DFT results

| formula | space group | case | theory | remark | result | observed |
|---|---|---|---|---|---|---|
| the gas-phase dissociative ionization e⁻ + ZrHCl2 → ZrCl2⁺ + H + 2 e⁻ | - | - | r²SCAN-D4//ωB97X-D3(BJ) | not checked against measurements | thermochemical onset at 0 K 10.20 eV | - |
| Ru (0001), bare | - | reaction Hf(NEtMe)4 → C12H31HfN4* + H* (by C-H scission; Hf(NEtMe)4 = tetrakis(ethylmethylamido)hafnium) at a full inhibitor layer of pyridine (bound by pyridine → pyridine*; 2.5 per nm²), surface cell area 1.57 nm², p = 10 Pa | transition-state theory on optB88-vdW//r²SCAN+rVV10 | not checked against measurements; assumes that the H is carried off; the inhibitors move aside, over an unknown barrier; with estimated vibrations | log10 of the site-normalized net reaction rate in s⁻¹ at 150 °C, with competing channels neglected -2.3; log10 of the site-normalized net reaction rate in s⁻¹ at 250 °C, with competing channels neglected -3.2; log10 of the site-normalized net reaction rate in s⁻¹ at 350 °C, with competing channels neglected -3.7 | - |
| sinoite (Si2N2O) | - | substitutional iron impurity at the silicon site, charge -2, spin 2, about C1 symmetry, nucleus: Si with 3 N at 1.64 to 1.75 Å and 1 O at 1.65 Å, 2.97 Å from the atom with the most spin | HSE06 | the isotropic part lacks core polarization | ²⁹Si isotropic hf coupling (A_xx + A_yy + A_zz)/3 -0.97 MHz; silicon-29 dipolar hyperfine coupling constant (A∥ − A_iso)/2 -0.48 MHz | - |
| oxygen interstitial (O_i) in amorphous In-Ga oxide with In:Ga = 3:1 | - | site forming a peroxide in charge state 0, one O bonded to Ga (1.90 Å) and two In (2.24 and 2.45 Å), the other to two In (2.18 and 2.28 Å) | DD-PBE0 | a learned potential made the glass; not checked against measurements, and a related check on crystals missed; one site in one model | (0/2-) CTL below the CBM 0.87 eV; (0/2-) CTL above the VBM 2.13 eV | - |
| bare Cu(111) | - | surface Cu atom (bonded to 9 Cu, and to I of the adsorbate; 0.2 Å below the adsorbate-free surface's top heavy atom) beside intact adsorbed IF5, coverage 1.14 per nm² | RPBE ΔSCF on r²SCAN+rVV10 geometries | its lab check passed, but had no case like this; partly dissociated, with a bond stretched by over 18% | Fermi-referenced Cu 2p3/2 XPS binding energy calibrated to a single measured peak 933.08 eV; ΔBE(Cu 2p3/2) vs. the substrate peak 0.27 eV | - |
| Pt | Fm-3m | (111) surface, 15.9 Å slab, relaxed in the 1×1 cell, cut between atomic planes 2.27 Å apart, for the outermost Pt atom | r2SCAN | a lower, probably false magnetic state was set aside | vertical shift from the bulk lattice site (positive towards the vacuum) 0.01 Å; in-plane displacement from the bulk position 0.00 Å; partial charge from Bader analysis -0.05 e; nearest-neighbor Pt-Pt distance 2.786 Å | - |
| pseudomorphic Mo on Mg(0001) | - | - | PBEsol | the same calculation in r2SCAN+rVV10 missed its lab check on wetting | incremental formation energy per atom of layer 1 vs. unstrained bulk metal (negative values indicate wetting) 2.79 eV; energy change per atom on transferring metal from its unstrained bulk to monolayer 2 -0.78 eV; energy change per atom on transferring metal from its unstrained bulk to monolayer 3 1.06 eV; surface energy change Δγ at 1 ML, with the film metal referenced to its bulk 5.12 J m-2; first-layer binding energy per atom with respect to isolated gas-phase atoms (positive if bound) 4.33 eV; energy of the substrate-capped first monolayer relative to the uncapped overlayer, per film atom -1.05 eV | - |
| wet chemical oxidation of the Ge-Si bond in SiGe (cluster model Ge(SiH3)(OH)2-SiH3) by aqueous H2O2 | - | 4 extra explicit H2O, [etchant] = 1 M, multistep oxidation pathway | r²SCAN-D4/SMD//B3LYP-D4 | this method missed its lab check; in ωB97M-V/SMD it lies below a neighboring minimum, so is no barrier from that side | G(TS1) − ΣG(isolated reactants) at 25 °C (Si–O bond formation and 2 H transfers) 54.8 kJ mol⁻¹ | - |
| Si dangling bond back-bonded to three Si atoms near the Si2N2O/Si(001) interface | - | 1.0 Å into the Si from interface 2, total charge -1, reaction: Si-H + H in a bond of the channel → bare Si + H2 | r2SCAN | one path at one site in one model; the bonds that change differ from those named; the products have a lower arrangement; the same calculation in HSE06 missed its lab check | energy of the final state relative to the neutral dangling bond alone, H2 in the gas and an electron at the conduction edge of Si 0.77 eV | - |
| Rh | Fm-3m | in hydrostatic tension | RPBE | past the first instability in r2SCAN | σ_hyd (tensile, mean linear strain 10%) 31.6 GPa; σ_hyd (tensile, mean linear strain 12%) 32.4 GPa; σ_hyd (tensile, mean linear strain 14%) 32.3 GPa; σ_hyd (tensile, mean linear strain 16%) 31.5 GPa | - |
| monoclinic copper phosphide CuP2 | P21/c | - | optB88-vdW//rev-vdW-DF2 | on a k-mesh that can miss the band edges | calculated electronic band gap 0.87 eV | band gap = 1.55 eV (optical absorption edge at room temperature) |
| the reaction SiH* → H* + Si* on Ni-terminated δ-Ni2Si(100) (axes b < a < c) | - | - | RPBE//rev-vdW-DF2 | not checked against measurements; the surface itself rearranges | energy of reaction with all species adsorbed separately -0.05 eV | - |
| a-InGaZnO4 obtained at a quenching rate of 3 K ps⁻¹ | - | O atom (bonded to 2 In, 1 Ga and 1 Zn at 1.97 to 2.24 Å), pristine, quenched model 8 | r²SCAN with semicore states | such values missed their lab check; a learned potential made the glass; the sign means little, as η is near 1 | ¹⁷O NMR quadrupolar coupling parameter C_Q 1.94 MHz | - |
| SiH3N(CH3)2* → SiH2N(CH3)2* + H* on the Si-terminated tetragonal WSi2(112) surface | - | - | rev-vdW-DF2 | this method missed its lab check; the saddle has no imaginary mode on a rigid slab | reaction barrier measured from the adsorbed reactant 0.35 eV; E_TS relative to the gas-phase reactant -0.96 eV | - |
| acid hydrolysis of the Si–C bond in Si(OH)3-CH2SiH3 (a cluster model of SiC or SiCO) by H3O⁺ in aqueous solution | - | explicit solvation by 3 further H2O, 1 mol dm⁻³ etchant, direct mechanism involving no adduct, as an alternative to the lowest route found | ωB97M-V/C-PCM//B3LYP-D4 | this method missed its lab check; probably too high, as the hydronium must stay beside the bond | free energy of activation ΔG_act (25 °C, max. rise from reactants or any prior minimum) 160.1 kJ mol⁻¹ | - |
| low quartz (SiO2) | - | sulfur hopping between interstitial positions, path: the lowest for long-range travel along one line, charge -2 | r2SCAN | a rival form or path lies close; not checked against measurements | migration volume (positive if pressure raises the barrier) 3.1 Å^3; strain derivative of the migration barrier for biaxial strain in the (001) plane (tensile positive) -8 meV/%; lower limit over orientations of the slope of hopping barrier versus tensile strain, uniaxial loading along [100] -27 meV/%; highest change in migration barrier per unit tensile strain over all orientations, uniaxial stress along [100] 19 meV/% | - |
| bare TiN(100) versus amorphous SiO2 with 4.1 OH per nm² | - | initial uptake of ZrCl4 after the inhibitor (dimethylamino)trimethylsilane (100 Pa; a full layer wherever it stays), 10 Pa precursor partial pressure | transition-state theory on rev-vdW-DF2//r²SCAN+rVV10 (no better than guessing on published processes) | this method missed its lab check on sticking probabilities; first steps on ideal surfaces, not a film's selectivity; one patch of a glass that a learned potential made; the slab has a lower form; this approach missed its lab check on selectivity; uptake on SiO2 may be too high; uptake on TiN(100) may be too high | log10 of the uptake rate on TiN(100) over that on SiO2 at 150 °C 15.2; log10 of the uptake rate on TiN(100) over that on SiO2 at 250 °C 13.4 | - |
| single W atom on freestanding InSe monolayer with one Se vacancy in the top Se layer | - | - | RPBE on r²SCAN+rVV10 geometries | not checked against measurements; may not be converged; a trap on the path costs more to leave; from below, a trap on the path costs more to leave; the highest hop lies on one face, not in the crossing; assumes that the spin changes freely; leaving the opening costs more | out-of-plane diffusion barrier across the sheet from the top side, from the landing site 0.39 eV; bottom-to-top penetration barrier (E_b) from the as-landed adsorbed state 0.15 eV | - |
| gas-phase reaction Mo(Me-amd)3 + H2 → MoH(Me-amd)2 + HMe-amd | - | Me-amd: N,N'-dimethylacetamidinato | ωB97M-V//PBE0-D3(BJ) | not checked against measurements | 298 K reaction enthalpy 132.4 kJ mol⁻¹; Δ_rG (298 K, 1 bar) 116 kJ mol⁻¹; Δ_rG (500 K, 1 bar) 101 kJ mol⁻¹; Δ_rG (700 K, 1 bar) 86 kJ mol⁻¹ | - |
| bare TiN(100) | - | reaction [C4H9N]H* + Ru(EtCp)2 → [C4H9N]Ru(EtCp)* + EtCpH (Ru(EtCp)2 = bis(ethylcyclopentadienyl)ruthenium) at a full inhibitor layer of butylamine (bound by BuNH2 → C4H10N* + ½ H2; 5.6 per nm²), 1.78 nm² cell, gas at 10 Pa | transition-state theory on rev-vdW-DF2//r²SCAN+rVV10 | not checked against measurements; a structure isn't fully relaxed; from a constrained structure, not a true saddle; its electronic state is in doubt; the final products' energy is unknown; with estimated vibrations | log10 of the site-normalized net reaction rate in s⁻¹ at 150 °C, with competing channels neglected -84.8; log10 of the site-normalized net reaction rate in s⁻¹ at 250 °C, with competing channels neglected -68.8; log10 of the site-normalized net reaction rate in s⁻¹ at 350 °C, with competing channels neglected -57.8 | - |
| SiO2 on (11-20)-oriented SiC (4H polytype) | - | interstitial C (charge +2; 0.7 Å into the amorphous SiO2 from the interface; nearest its centre are C at 0.0 Å, O at 1.1 Å and C at 1.4 Å) in a stack | PBEsol on HSE06 geometries | atoms' shifts narrowly missed their lab check; one small model of the interface; atoms move off their sites | defect-induced initial-state O 1s CLS of a single atom at 1.1 Å from the centre of the defect 3.52 eV; defect-induced initial-state C 1s CLS of a single atom at 1.4 Å from the centre of the defect 1.56 eV; defect-induced ΔE_B(Si 2p) (initial state, one atom 2.6 Å from the defect center, lower of 2 distinct values there) 1.67 eV; initial-state Si 2p core-level shift (CLS) in binding energy due to the defect for a single atom at 2.6 Å from its centre (higher in value of 2 inequivalent sites there) 1.96 eV; defect-induced ΔE_B(O 1s) (initial state, one atom 2.7 Å from the defect center, lower of 2 distinct values there) 1.00 eV; initial-state O 1s core-level shift (CLS) in binding energy due to the defect for a single atom at 2.7 Å from its centre (higher in value of 2 inequivalent sites there) 1.59 eV | - |
| amorphous Al2O3 with 7.2 OH groups/nm² | - | F atom (bonded to Si; F-Si 1.63 Å) of intact adsorbed SiF4, at a coverage of 0.90/nm² | r²SCAN on r²SCAN+rVV10 geometries | one small patch, and a learned potential made the glass; the surface is metastable, as it has a lower form; a bond of the surface opens | initial-state Bader charge of F (no core hole) -0.84 e; QTAIM charge of F in the presence of the core hole, including the hole's charge 0.00 e; Bader electrons gained by the adsorbate upon core-hole creation (overestimates the charge transfer) 0.10 | - |
| single Sb adatom on a free-standing pristine 1T-PtS2 monolayer | - | as adsorbed | r²SCAN+rVV10 | this method missed its lab check | distance of the atom from the monolayer mid-plane 2.43 Å | - |
| aluminum antimonide AlSb | - | substitutional gallium impurity at the aluminum site, with 1 × 10²⁰ cm⁻³ of charge-neutral defects | r²SCAN + T-matrix and Boltzmann transport | this method missed its lab check | LTC at 300 K with the defect modelled solely by its mass difference ΔM 48.7 W/mK; lattice thermal conductivity at 300 K with defect scattering from force-constant changes only 60.8 W/mK | - |
| oxidative addition Ir(CH2CHCH2)(CO)2(g) + SiH2Cl2(g) → IrH(CH2CHCH2)(SiHCl2)(CO)2(g) | - | - | transition-state theory with Eckart tunneling on r²SCAN-D4//ωB97X-D3(BJ) | the same calculation in ωB97M-V missed its lab check on rates; overstated, as the saddle lies below the reactants; may be far slower at low pressure | log10 of the high-pressure-limit rate constant (cm³ molecule⁻¹ s⁻¹) at 100 °C -14.7; log10 of the high-pressure-limit rate constant (cm³ molecule⁻¹ s⁻¹) at 200 °C -14.8; log10 of the high-pressure-limit rate constant (cm³ molecule⁻¹ s⁻¹) at 300 °C -14.9; log10 of the high-pressure-limit rate constant (cm³ molecule⁻¹ s⁻¹) at 400 °C -14.9 | - |
| splitting of AuS(g) into atomic gold and atomic sulfur | - | - | PBE0-D3(BJ)//ωB97X-D3(BJ) | not checked against measurements; includes a large, rough spin-orbit shift | ΔE_diss(0 K) 2.75 eV | - |
| gaseous SnHMe3 | - | name: hydridotrimethyltin | PBE0-D3(BJ)//ωB97X-D3(BJ) | not checked against measurements | IP_vert 9.65 eV; adiabatic ionization potential 8.75 eV | - |
| bilayer of WSSe (S-W-Se from the bottom) on MoSSe (S-Mo-Se from the bottom) in AbA CbC stacking | - | stacking listed bottom to top, anions in uppercase, layers strained to a common in-plane lattice constant | r²SCAN+rVV10 | not checked against measurements | total energy minus that of the AbA BaB stacking sequence 18.42 meV per unit cell; d_int (distance between the layers' facing atomic planes) 3.281 Å; Δφ (electrostatic potential in vacuum, above minus below) 1401.2 mV; interlayer shear mode frequency in the rigid-layer approximation 12.4 cm⁻¹; out-of-plane rigid-layer mode frequency 27.1 cm⁻¹; electron transfer between the layers (positive when the upper layer gains electrons) 1.80 ×10¹² cm⁻² | - |
| transition state of the gas-phase reaction Ru(cyclo[CHCHCHCHN])(EtCp) + Si(NH2)4 → Ru(EtCp)(NH2) + Si(NH2)3(cyclo[NCHCHCHCH]) | - | singlet path, step 1 of 2; second reactant: a molecular model of an amino group; surface modeled: silicon nitride | ωB97X-D3(BJ) | - | Ru–N separation for the bond that undergoes scission in the reaction 2.80 Å; Mayer bond order of the Ru–N bond broken in the reaction 0.10; Si–N separation for the bond that undergoes scission in the reaction 1.75 Å; Mayer bond order of the Si–N bond broken in the reaction 1.04; d(Ru–N) for the bond formed by the reaction 2.59 Å; Ru-N MBO (bond formed on reaction) 0.18 | - |
| bixbyite Dy2O3 | - | tungsten interstitial, μ_i = μ_i(pure element) for every species | rev-vdW-DF2 with HSE06 band edges | a lower state may be missing; an unsure finite-size correction; the guest's 4f shell is frozen; not checked against measurements | formation energy with the Fermi level at midgap 4.56 eV; q minimizing the formation energy E_f(q) at E_F = E_g/2 above the VBM 3 e | - |
| gaseous Ti(C6H6)2 | - | 10 Pa mixed with 100 Pa of N2 | unimolecular rate theory on PBE0-D3(BJ) | the same calculation in ωB97M-V missed its lab check on main-group rates; the fastest channel needs a change of spin, so may be far slower; a ground state's spin is unsure | lg(k_upper / s⁻¹) at 100 °C, one-step unimolecular decomposition, sum over channels -22.1; lg(k_upper / s⁻¹) at 200 °C, one-step unimolecular decomposition, sum over channels -13.1; lg(k_upper / s⁻¹) at 300 °C, one-step unimolecular decomposition, sum over channels -7.3; lg(k_upper / s⁻¹) at 400 °C, one-step unimolecular decomposition, sum over channels -3.2; conservative (lower-bound) decomposition temperature, total one-step unimolecular rate of 0.01 s⁻¹ 435 °C | - |
| monoclinic HfO2 | - | missing hafnium atom, charge -1, spin 1/2, about C1 symmetry, nucleus: Hf with 7 O at 2.04 to 2.36 Å, 3.3 Å from the atom with the most spin | r²SCAN on HSE06 geometries | the state is in doubt | integrated spin magnetization in the atom's Voronoi volume -0.001 electrons | - |